Calculated properties

compound  space group  method  result  experiment
CsCl-type GdRh  -  r2SCAN+rVV10  ΔH$_f$ -0.8 eV/atom  formation enthalpy = -140 kJ/mol, or -0.75 eV/atom (298 K, high temperature calorimetry)
TiCoSn  F-43m  HSE06 hybrid DFT  average volume per atom 18 A^3/atom  volume = 17.97 Å³/atom (diffraction)
akermanite Ca$_2$MgO$_7$Si$_2$  -  r2SCAN meta-GGA  effective isotropic shear modulus μ 40.8 GPa; elastic constant C$_{11}$ 160 GPa; elastic constant C$_{12}$ 89.0 GPa; elastic constant C$_{13}$ 54.7 GPa; elastic constant C$_{33}$ 165 GPa; elastic constant C$_{44}$ 28.5 GPa  C11 = 175 GPa (295 K, piezoelectric resonance), C13 = 66 GPa (295 K, piezoelectric resonance), C33 = 151 GPa (295 K, piezoelectric resonance), C44 = 30 GPa (295 K, piezoelectric resonance)
F$_6$K$_3$Y  P2$_1$/c, monoclinic  SCAN  ΔH$_f$ -3.6 eV/atom  -